Crystal & Space group & Case & experiment & Theory & Remark & Result \\
\hline
WVS4 & P-6m2, No. 187 & under uniaxial strain of -0.5% in the [1-100] direction & - & PBE+D3(BJ) & - & a 3.135 Å; unit-cell edge length c 11.85 Å; ρ 5.955 g/cm³; average nearest-neighbor distance 2.369 Å; shortest bond length from S to its first coordination sphere 2.338 Å; first-shell S bond distance (max.) 2.405 Å \\
Li2AgCl3 & Immm, No. 71 & ε_biax = +1.6% in the (100) plane & - & r2SCAN+D3(BJ) & doubtful & hole effective mass (harmonic mean over directions) 1.332 m_0 \\
Ge3Si & R-3m & +1% biaxial strain in the (0001) plane & - & GFN1-xTB (tight binding) & - & total energy per atom referenced to zero strain 2.072 meV/atom; average in-plane stress (σxx + σyy)/2 (tensile > 0) 1.398 GPa \\
cubic PTO & - & starting symmetry: Pmmm & - & SCAN & - & total-energy difference E − E_P4mm 21.74 meV/atom \\
BiSbS2 & P3m1, No. 156 & ε_biax = +2.4% in the (0001) plane & - & PET-OMat-S+D3(BJ) (machine-learned potential) & - & volume per atom 26.3 A^3/atom \\
baddeleyite titanium dioxide & - & ε_biax = +3% in the (100) plane & - & WC & doubtful: it includes the strain energy of another functional's geometry & total energy per atom referenced to zero strain 17.80 meV/atom \\
CrNbCSi & R3m, No. 160 & ε_biax = -2.4% in the (0001) plane & - & PBEsol & - & magnetic moment 0.01 μB per atom \\
cubic tungsten(VI) oxide & - & under uniaxial strain of -3% in the [001] direction & - & SevenNet-l3i5 (machine-learned potential) & without LO-TO splitting & ω_max(Γ) 735 cm^-1 \\
AlB2-type HfB2 & P6/mmm & +1.5% uniaxial strain along [0001] & - & PBEsol & without LO-TO splitting & ω_max(Γ) 838 cm^-1 \\
Mn3Nb4O13 & Cm & - & - & PBE+U & - & magnetic moment 0.25 μB per atom \\
SrCu2B2O6 & I4/mcm, No. 140 & ε_biax = +2% in the (100) plane & - & PET-OMat-S+D3(BJ) (machine-learned potential) & not the ground state & total energy per atom referenced to zero strain 4.639 meV/atom; average in-plane stress (σxx + σyy)/2 (tensile > 0) 2.922 GPa \\
CdHgBr4 & P-4m2, No. 115 & - & - & PBE+D3(BJ) & without LO-TO splitting & ω_max(Γ) 189 cm^-1 \\
Sb2SeTe2 & - & nanosheet & - & WC & doubtful & electron affinity (EA) 4.11 eV \\
NbSn2S3Se3 & P3m1, No. 156 & ε_biax = -4.5% in the (0001) plane & - & PBE+D3(BJ) & - & volume per atom 21.0 A^3/atom \\
CaCu5-type LaCo5 & - & ε_biax = -0.8% in the (11-20) plane & unstrained LaCo5 (P6/mmm): ordered moment 1.6 μB (for Co, 293 K, time-of-flight neutron powder diffraction) & PBEsol & - & near-Fermi-level density of states (DOS, window half-width ≈ 0.2 eV) 1.592 states/eV per atom; spin polarisation near the Fermi level -79.22 %; largest local magnetic moment (spin contribution) 1.452 Bohr magnetons; total energy per atom referenced to zero strain 1.030 meV/atom; average in-plane stress (σxx + σyy)/2 (tensile > 0) -1.479 GPa \\
Pt3Cd & Pm-3m & on the lattice of Pt3Zn & - & RPBE & - & near-Fermi-level density of states (DOS, window half-width ≈ 0.2 eV) 0.876 states/eV per atom \\
IrWO5 & Amm2, No. 38 & - & - & r2SCAN+rVV10 & - & near-Fermi-level density of states (DOS, window half-width ≈ 0.2 eV) 0.231 states/eV per atom \\
SrAuSi3 & I4mm, No. 107 & - & band gap 0 eV (a metal, no gap) & r2SCAN & - & theoretical bandgap 0.00 eV \\
Mo4Se5S3 & Cm & -0.5% uniaxial strain along [010] & - & r2SCAN+D3(BJ) & - & first-shell Mo bond distance (max.) 2.531 Å; mean lateral strain ε_lat 0.127 % \\
hcp titanium & - & - & - & PBEsol & without LO-TO splitting & ω_max(Γ) 194 cm^-1 \\
Sr2RuSnO6 & P4/mmm, No. 123 & under an applied pressure of 5 GPa & - & r2SCAN & - & theoretical bandgap 0.00 eV \\
W2SSe3 & - & nanosheet, in-plane uniaxial ε = +0.8%, ⊥ shortest lattice translation & - & Stillinger-Weber (force field) & - & total energy per atom referenced to zero strain 0.762 meV/atom; 2D uniaxial stress σ (positive in tension) 0.991 N/m \\
Ti2MoIrSi4 & Pm, No. 6 & ε_biax = -3% in the (001) plane & - & PBE & - & first-shell Mo bond distance (max.) 2.650 Å; perpendicular strain ε⊥ along the (001) normal 4.402 % \\
W2O5 (tungsten pentoxide) & Cmmm, No. 65 & ε_biax = +1% in the (001) plane & - & optB88-vdW & - & near-Fermi-level density of states (DOS, window half-width ≈ 0.2 eV) 0.271 states/eV per atom; total energy per atom referenced to zero strain 4.144 meV/atom; average in-plane stress (σxx + σyy)/2 (tensile > 0) 4.841 GPa \\